We ran HSE06 (33% exact exchange in cubic BN) defect energies in mass action on 575 °C-annealed BP with a BAs content of 40% and germanium doping of 10^16.8 cm⁻³ (growth conditions: 850 °C, anion share 0, 10^−3 bar hydrogen) (remark: in holes, at the solubility limit) and found that its log₁₀ of the upper limit on doping in cm⁻³ is 17.15.

We ran HSE on K2Tc3Se6 in C2/c and found that its calculated band gap is 1.61 eV.

When Ca2InN(001) surface in Cmcm is calculated with r2SCAN+rVV10, the E_surf is 0.82 J/m².

When MgPdAs in Pnma is calculated with GGA-PBE, the enthalpy of formation is -0.54 eV atom⁻¹.

We ran PBE (frozen lattice) on Si knocked out of Si at +2.5% strain and found that its displacement threshold energy is 7.98 eV and its return barrier E_b is 0.269 eV.

When Li3OBr in Cmcm is calculated with r²SCAN, the V/N is 13.8 Å³ per atom. When Li3OBr (Pm-3m) is measured, the volume is 13.35 Å³/atom (diffraction).

When K2Zn3O4(110) surface in C2/c is calculated with r2SCAN+rVV10, the IP is 3.11 eV.

We ran r²SCAN on Pd6InPo2 in I4mm and found that its calculated band gap is 0.00 eV.

We ran r²SCAN on ZnSnF6 in R-3 and found that its net magnetic moment μ is 0.00 μB per atom.

When Ta9Bi(001) surface in Pmmn is calculated with r2SCAN+rVV10, the WF is 4.52 eV.

When WSe2 monolayer with 1 Se removed and 2 O and 1 H added (configuration 215566) is calculated with PBEsol, the relative energy (starting structure = 0) is -0.23 eV.

When KInCl2(010) surface in Cmcm is calculated with r2SCAN+rVV10, the E_surf is 0.18 J/m².

We ran r2SCAN+rVV10 on TlCuThSe3 in Cmcm and found that its V/N is 26.9 Å³ per atom. Experimentally, TlCuThSe3 (Cmcm) has a volume of 26.79 Å³/atom (100 K, diffraction).

We ran r²SCAN on CuS in F-43m and found that its energy relative to competing phases is 15 meV/atom and its N(E_F) is 0.82 per eV per atom.

We ran r²SCAN on ErAl2 in P6/mmm and found that its crystallographic density D_x is 6.05 g/cc, its energy relative to competing phases is 41 meV/atom and its N(E_F) is 0.35 per eV per atom. Experiment gives ErAl2 (Fd-3m) a density of 6.203 g/cm³ (X-ray density).

When LaScMg2 in Fm-3m is calculated with r²SCAN, the V/N is 27.2 Å³ per atom.